Computed values

[r²SCAN+rVV10] LiMgTaO3 [Imm2]: magnetic moment = 0.0 μB per atom
[PBEsol] Al2Pd2Sr [No. 139], wavelength: 633, thickness: 10: plasma energy (minimum over polarisation directions) = 5.48 eV, plasma frequency anisotropy ω_p,mid/ω_p,max along the principal axes = 1, reflectance at 633 nm = 79 %, localised surface plasmon Q factor (−ε_1/ε_2) for 633 nm light = 1.97, lightness L* = 88, colour coordinate a* = -5
[HSE06] Cu2Cs2SiTe4 [No. 72]: mean atomic volume = 33 Å³/atom
[r²SCAN, with independent particles] Th8Al12La6CaNaSi12O20 [No. 166]: k_film(365 nm) = 1.88, film RI at 365 nm = 2.79
[r²SCAN+rVV10] Al4Ni2ZrSi (112) surface [No. 139], without spin polarization: E_surf = 1.9 J/m^2
[HSE06] Cu2BaSiTe4 [No. 152]: theoretical band gap = 1.5 eV
[r²SCAN+rVV10] gamma-selenium dioxide (012) surface (remark: may be polar): E_surf = 0.7 J/m^2
[r²SCAN+rVV10] In3LuNa2Te6 [No. 164]: mean atomic volume = 30 Å³/atom
[r²SCAN+rVV10] Sn3BaS4 [No. 6]: bulk modulus K = 39 GPa
[r²SCAN+rVV10] BeCaSi [No. 194]: magnetic moment = 0.0 μB per atom
[r2SCAN] BaNiO3 [Pnma], temperature: 300: κ_ph ∥ c (300 K, BTE, r2SCAN) = 3.14 W/mK
[r2SCAN] PbSnO3 (lead metastannate) [No. 186]: modulus of rigidity = 24 GPa, Young's modulus E = 62 GPa
[r²SCAN+rVV10] Zr3SeS5 (10-10) surface [No. 157]: E_surf = 1.0 J/m^2
[r²SCAN+rVV10] AlSb [Cm]: mean atomic volume = 30 Å³/atom [experimental value: AlSb (F-43m): volume 28.86 Å³/atom (diffraction)]
[r2SCAN] La4As3 [I-43d]: Allen–Dynes logarithmic average frequency = 10.2 meV, r2SCAN London penetration depth λ_L in the clean limit = 122 nm, coherence length ξ of the defect-free superconductor calculated with the r2SCAN functional = 28 nm, superconducting gap variation over the Fermi surface (r2SCAN) = 23 %, r2SCAN product λ⟨ω²⟩ of EPC constant and mean square phonon frequency = 121 meV²
[phonons at Γ and the response to a field (r²SCAN)] Al5C3N [No. 194]: static permittivity entered in the AMSET transport calculation = 17.4, effective polar-optical-phonon (POP) energy = 83 meV
[r²SCAN+rVV10] Sb4Se5S [No. 160]: bulk modulus K = 36 GPa
[r²SCAN+U] V2O5 [Cc]: mean atomic volume = 13 Å³/atom [experimental value: V2O5 (Pmmn): volume 12.91 Å³/atom (diffraction)]
[HSE06] Pt2ZnO5 [No. 9]: theoretical band gap = 2.2 eV
[HSE06] half-Heusler FeTaSb [No. 216]: theoretical band gap = 1.6 eV [experimental value: band gap 0.53 eV (room-temperature FTIR reflectance)]
[r²SCAN+rVV10] Au2AgK2 [No. 64]: mean atomic volume = 27 Å³/atom
[r²SCAN+rVV10] Cs2Pd3SnSe6 [R-3m]: magnetic moment = 0.0 μB per atom
[r²SCAN+rVV10] InNa5Se4 [No. 61]: formation energy = -1.1 eV atom⁻¹
[r2SCAN] Ba2V2O5 [P4/mmm]: mean atomic volume = 14 Å³/atom
[HSEsol] Tl2Si2O5 [No. 60]: theoretical E_g (direct) = 3.09 eV, D_calc = 5.86 g/cm^3, energy above the convex hull of competing phases = 28 meV per atom
[r²SCAN's bands fitted to HSE06's (with spin-orbit coupling)] ZnCuLuAs2 [No. 156], temperature: 900, bands: hse06, carriers: holes, doping: 19: energy gap E_g of the band structure used, at the HSE06+SOC level = 0.46 eV
[HSE06] AlBeSiO3N [No. 11]: theoretical E_g (direct) = 6.68 eV
[r2SCAN] TaBi3Ba3O12 (13-41) surface [No. 166]: E_surf = 0.7 J/m^2
[r²SCAN+U] Lu3Mn5O14 [R-3m]: magnetic moment = 0.7 μB per atom
[r2SCAN] Nb2BSe [No. 194]: D_calc = 7.52 g/cm^3, energy above the convex hull of competing phases = 30 meV per atom, cohesive energy of the solid = 6.25 eV atom⁻¹, D(E_F) = 0.33 per eV per atom
[r2SCAN] ScSe2 [No. 58]: mean atomic volume = 24 Å³/atom
[r2SCAN] double perovskite HfMgLa2O6, temperature: 300: κ_ph ∥ c (300 K, BTE, r2SCAN) = 4.15 W/mK